DFT results

Q: What does DFT-r2SCAN give for BAlP2 (space group P-4m2, No. 115)?
A: The VRH shear modulus G is 82.11 GPa, the Young's modulus E in the Hill approximation is 199.6 GPa, the elastic stiffness constant C11 is 232.2 GPa, the elastic stiffness constant C12 is 29.95 GPa and the elastic stiffness constant C13 is 72.02 GPa.

Task: estimate the DFT-PBEsol result for WMo (space group Cmmm, No. 65) (under biaxial strain of -1.5% in the (001) plane) (remark: doubtful).
Answer: strain-induced change in total energy 11.73 meV atom⁻¹

Task: estimate the MACE-MPA-0 (machine-learned potential) result for HfSn2SiO8 (space group Cmmm, No. 65) (+3% (001) biaxial strain, out-of-plane dimension fixed).
Answer: strain-induced change in total energy 23.20 meV atom⁻¹ and average in-plane normal stress (+ tensile, − compressive) 9.927 GPa

Q: What does DFT-PBE give for VNbO4 (space group Pmmm, No. 47) (under biaxial strain of +1% in the (001) plane)?
A: The magnetic moment per atom is 0.28 μB/atom.

Q: What does rVV10 give for WZrSe4 (space group P3m1)?
A: The cell volume per atom is 23.8 Å3/atom.

Task: estimate the PET-OMat-S (machine-learned potential) result for InGa4P2Sb3 (space group R3m, No. 160).
Answer: elastic stiffness constant C44 26.12 GPa

Q: What does DFT-r2SCAN give for CoSi (space group Fm-3m, No. 225) (remark: doubtful: it includes the strain energy of another functional's geometry)?
A: The ΔE relative to P213 is 771.0 meV atom⁻¹.

Q: What does DFT-PBE give for rock-salt CsCl (space group Fm-3m) (at 1 GPa) (remark: without LO-TO splitting)?
A: The highest optical phonon frequency at Γ is 106 cm^-1.
Experimentally, CsCl (Pm-3m) has a highest zone-centre phonon of 101 cm⁻¹ (film, far-infrared transmission).

Q: What does rSCAN give for a sheet of ReSSe (remark: doubtful)?
A: The WF is 4.51 eV.

Q: What does DFT-PBEsol give for Mn3WSb4 (space group P2/m, No. 10)?
A: The crystallographic density Dx is 9.153 g/cm^3, the average nearest-neighbor distance is 2.666 Å, the lattice parameter along the a axis is 5.403 Å, the cell parameter along the b axis is 3.745 Å, the unit-cell parameter c is 7.494 Å and the angle β between the conventional lattice vectors a and c is 90.19 deg.

Q: What does PBE0 give for CdHg5S6 (space group Pm, No. 6) (under biaxial strain of -2.25% in the (001) plane) (remark: doubtful: it includes the strain energy of another functional's geometry)?
A: The strain-induced change in total energy is 0.785 meV atom⁻¹.

Q: What does DFT (LDA) give for a sheet of ZrS2 (-0.75% uniaxial strain along a shortest lattice vector) (remark: without LO-TO splitting)?
A: The highest optical phonon frequency at Γ is 348 cm^-1.

Task: estimate the DFT-PBE result for WSiC2 (space group P3m1, No. 156) (under biaxial strain of -3% in the (0001) plane).
Answer: out-of-plane strain ε⊥ for the (0001) orientation 1.541 %

Task: estimate the PBE+D3(BJ) result for SbTaC2 (space group R3m, No. 160).
Answer: cell volume per atom 18.1 Å3/atom

Q: What does revPBE give for AlGaN2 (space group P3m1, No. 156)?
A: The enthalpy of formation is -0.93 eV per atom.

Q: What does PET-OMat-S (machine-learned potential) give for CoNi2Cu2 (space group R-3m) (-1% biaxial strain in the (0001) plane)?
A: The strain-induced change in total energy is 2.623 meV atom⁻¹ and the average in-plane normal stress (+ tensile, − compressive) is -3.870 GPa.

Task: estimate the DFT-r2SCAN result for Sr2SnTiO6 (space group Pmm2, No. 25) (remark: doubtful).
Answer: hole effective mass mh* harmonically averaged over directions 1.131 m_e

Q: What does DFT-PBE give for La2Co12P7 (space group P-6, No. 174)?
A: The cell volume per atom is 12.5 Å3/atom.

Q: What does DFT (LDA) give for VPtS4 (space group P2/m, No. 10)?
A: The average DOS within approximately ±0.2 eV of the Fermi level is 0.438 states/eV per atom, the near-EF spin polarization is 71.81 % and the highest spin moment of any atom is 1.006 μ_B.

Q: What does DFT-PBE give for FePt2Ni (space group P4/mmm) (at 3 GPa)?
A: The average DOS within approximately ±0.2 eV of the Fermi level is 0.844 states/eV per atom, the mean magnitude of the group velocity on the Fermi surface is 3.450 10⁵ m/s, the near-EF spin polarization is -55.22 %, the highest spin moment of any atom is 3.158 μ_B, the Drude plasma energy ħω_p averaged over directions is 5.965 eV and the Drude plasma frequency for light polarized in the basal plane is 6.099 eV.

Task: estimate the GFN1-xTB (tight binding) result for SnSi6C7 (space group R3m, No. 160).
Answer: calculated bandgap energy 1.84 eV

Q: What does DFT-PBEsol give for Si6C (space group R3m, No. 160) (uniaxially strained by -2.25% along [11-20])?
A: The average transverse strain is 0.532 %.

Q: What does DFT-PBEsol give for BaMn2Sb2 (space group I4/mmm, No. 139) (uniaxially strained by +2.4% along [110]) (remark: not the ground state)?
A: The average DOS within approximately ±0.2 eV of the Fermi level is 0.875 states/eV per atom, the near-EF spin polarization is -44.03 %, the highest spin moment of any atom is 3.402 μ_B, the strain-induced change in total energy is 2.143 meV atom⁻¹ and the uniaxial stress (tension positive) is 1.167 GPa.
As measured, BaMn2Sb2 (I4/mmm) has an ordered moment of 3.83 μB (for Mn, at 6 K, by neutron diffraction, on a single crystal).

Q: What does DFT-PBEsol give for rock salt SnS (space group Fm-3m, No. 225)?
A: The crystallographic density Dx is 5.319 g/cm^3, the average nearest-neighbor distance is 2.866 Å, the lattice parameter along the a axis is 5.731 Å and the S-site bond length averaged over the 6 nearest neighbours is 2.866 Å.
When it is measured, a = 5.8 Å (NaCl type, 298 K). When SnS (Pnma) is measured, the density is 5.08 g/cm³ (288 to 298 K).